{"formula": "fcc Ag", "case": "(001)-oriented surface, 14.2 Å slab", "xc": "PBEsol", "mean nearest-neighbour (NN) spacing [Å]": 2.852, "distance between the top and bottom atomic planes of the slab [Å]": 12.14, "shortest nearest-neighbor distance [Å]": 2.843}
{"formula": "zinc blende GaAs", "sg": "#216", "case": "(110)-oriented surface, 4.0 Å slab", "xc": "WC", "electron affinity (EA) [eV]": 3.5, "lab value": "electron affinity 4.07 eV (single crystal, (110) face, photoelectric threshold minus gap)"}
{"formula": "galena (PbS)", "case": "neutral S vacancy (V_S), periodic cell with 32 atoms", "xc": "vdW-DF", "remark": "doubtful", "net spin magnetization integrated over the cell [μB]": 0.136, "largest atomic spin magnetic moment [μB]": 0.015}
{"formula": "Mg2ClBr3", "sg": "#10", "case": "2D form, 2L", "xc": "PBE+D3(BJ)", "mean nearest-neighbour (NN) spacing [Å]": 2.603, "distance between the outermost atomic planes [Å]": 9.425, "average interlayer spacing [Å]": 6.260}
{"formula": "Cu2AgTaS2Te2", "sg": "#3", "xc": "PBE0", "remark": "doubtful: it includes the strain energy of another functional's geometry", "mixing energy relative to Cu3TaS2Te2 and Ag3TaS2Te2 in the Cmm2 structure [meV per atom]": -7.194}
{"formula": "Sn2SiGeSe8", "case": "2D form", "xc": "PBEsol+D3(BJ)", "E_vac − E_VBM [eV]": 5.7}
{"formula": "GeSb2Se2Te2", "sg": "R3m", "xc": "r²SCAN+rVV10", "remark": "doubtful: the gap is so narrow that the bands may be crossed or inverted", "calculated band gap [eV]": 0.1}
{"formula": "SnSi2", "sg": "#22", "case": "substitutional Bi impurity at the Sn site (Bi_Sn), biaxial ε∥ = +1.6% on (110), 25% Bi", "xc": "PBEsol", "unit-cell edge length a [Å]": 5.769, "lattice parameter b [Å]": 5.892, "length of lattice vector c [Å]": 17.71, "average nearest-neighbor distance at the 4-coordinate dopant site [Å]": 2.704, "volumetric strain based on volume per atom [%]": 0.897}
{"formula": "TiSiO4", "sg": "C2/m", "case": "(100) surface, 13.3 Å film", "xc": "PBEsol", "E_vac − E_VBM [eV]": 5.8}
{"formula": "WGeSi", "sg": "#63", "case": "(010)-oriented surface, 4.0 Å slab", "xc": "PW91", "remark": "doubtful: it includes the strain energy of another functional's geometry", "γ_surf [J m-2]": 1.5}
{"formula": "HfO2", "sg": "#137", "case": "(100)-oriented surface, 5.4 Å slab", "xc": "PBE", "calculated band gap [eV]": 2.6, "lab value": "bulk HfO2 (phase not stated): band gap 5.8 eV (approximate)"}
{"formula": "Cr3Si", "sg": "#225", "case": "(110)-oriented surface, 4.0 Å slab", "xc": "r2SCAN", "remark": "doubtful", "magnetic moment per atom [μB per atom]": 0.6}
{"formula": "Mg3Zn3SSe5", "sg": "#8", "xc": "HSE06@PBE", "calculated band gap [eV]": 2.6}
{"formula": "In2AlP3", "sg": "#9", "case": "(010)-oriented surface, 3.5 Å slab", "xc": "HSE06@PBE", "electron affinity (EA) [eV]": 3.1}
{"formula": "Ga4AlSb5", "sg": "#44", "xc": "PET-OMat-S (machine-learned potential)", "G_VRH [GPa]": 29.66, "modulus of elasticity (Hill average) [GPa]": 73.38, "Voigt-Reuss-Hill Poisson ratio ν_VRH": 0.237, "hardness (Vickers, empirical estimate) [GPa]": 4.479, "longitudinal wave speed cL in a polycrystal [km s⁻¹]": 4.127, "transverse elastic wave velocity in the polycrystal [km s⁻¹]": 2.423}
{"formula": "IrPtGeSi", "sg": "Pmn21", "case": "(100) surface, 10.8 Å film", "xc": "optB86b-vdW", "density of electronic states g(E) within roughly 0.2 eV on either side of the Fermi level [states/eV per atom]": 0.371}
{"formula": "Na2Sr2CS", "sg": "#174", "case": "substitutional As impurity at the S site (As_S) (site 2 of 3), on 1 of 6 sublattice sites", "xc": "PBEsol", "unit-cell edge length a [Å]": 7.293, "length of lattice vector c [Å]": 8.517, "average nearest-neighbor distance at the 9-coordinate dopant site [Å]": 3.055, "volumetric strain based on volume per atom [%]": 1.368}
{"formula": "BaCaZr2O6", "sg": "#225", "xc": "PBE", "K0 [GPa]": 153}
{"formula": "Sn2AsPCl2", "sg": "#6", "case": "2D form, 1-layer", "xc": "LDA", "remark": "doubtful", "electron affinity (EA) [eV]": 4.5}
{"formula": "Hf3C2N", "sg": "#139", "case": "(001)-oriented surface, 13.7 Å slab", "xc": "PBEsol", "density of electronic states g(E) within roughly 0.2 eV on either side of the Fermi level [states/eV per atom]": 0.164}
{"formula": "YSc2AlN4", "sg": "#10", "xc": "PBEsol0", "calculated band gap [eV]": 2.0}
{"formula": "rock-salt NbC", "sg": "Fm-3m", "case": "neutral C vacancy, 54-atom cell, Nb-rich", "xc": "optB88-vdW", "remark": "doubtful: it includes the strain energy of another functional's geometry", "formation energy E_f [eV]": -1.0}
{"formula": "SrCaTi2O6", "sg": "#121", "case": "(100)-oriented surface, 8.1 Å slab", "xc": "PBEsol", "E_vac − E_VBM [eV]": 6.2}
{"formula": "Ga3NO3", "sg": "#176", "case": "(0001)-oriented surface, 7.8 Å slab", "xc": "HSE06@PBE", "E_vac − E_VBM [eV]": 6.3}
{"formula": "eitelite Na2MgC2O6", "case": "substitutional Hg impurity at the Na site (Hg_Na), on 1 of 8 sublattice sites", "xc": "PBEsol", "calculated widest DOS gap near the Fermi level EF [eV]": 2.488, "calculated E_LUMO − E_HOMO [eV]": 0.239}
{"formula": "Ca2N", "sg": "#166", "case": "(11-20)-oriented surface, 9.0 Å slab", "xc": "r²SCAN+D4", "work function φ [eV]": 2.3, "lab value": "Ca2N (R-3m): work function 3.5 eV (photoemission)"}
{"formula": "Al3P2As", "sg": "#31", "xc": "PET-OMAD-S (machine-learned potential)", "E_form [eV/atom]": -0.5}
{"formula": "rock salt LiCl", "case": "(110)-oriented surface, 5.4 Å slab", "xc": "rSCAN", "E_vac − E_VBM [eV]": 6.7}
{"formula": "monoclinic ZrO2", "sg": "#14", "case": "(001)-oriented surface, 5.3 Å slab", "xc": "PBEsol", "electron affinity (EA) [eV]": 3.2, "lab value": "ZrO2 (phase not stated): electron affinity 2.07 eV"}
{"formula": "hexagonal Na3P", "sg": "P63/mmc", "case": "(0001) surface, 17.7 Å film", "xc": "PBE", "mean nearest-neighbour (NN) spacing [Å]": 2.899, "distance between the top and bottom atomic planes of the slab [Å]": 16.11, "shortest nearest-neighbor distance [Å]": 2.869}
{"formula": "C4Si", "sg": "#166", "case": "neutral Si vacancy (V_Si), periodic cell with 70 atoms", "xc": "r2SCAN", "calculated widest DOS gap near the Fermi level EF [eV]": 1.159, "calculated E_LUMO − E_HOMO [eV]": 0.033}
{"formula": "LaFe2Si2", "sg": "#139", "case": "(100)-oriented surface, 6.1 Å slab", "xc": "PBE", "remark": "doubtful", "γ_surf [J m-2]": 2.0}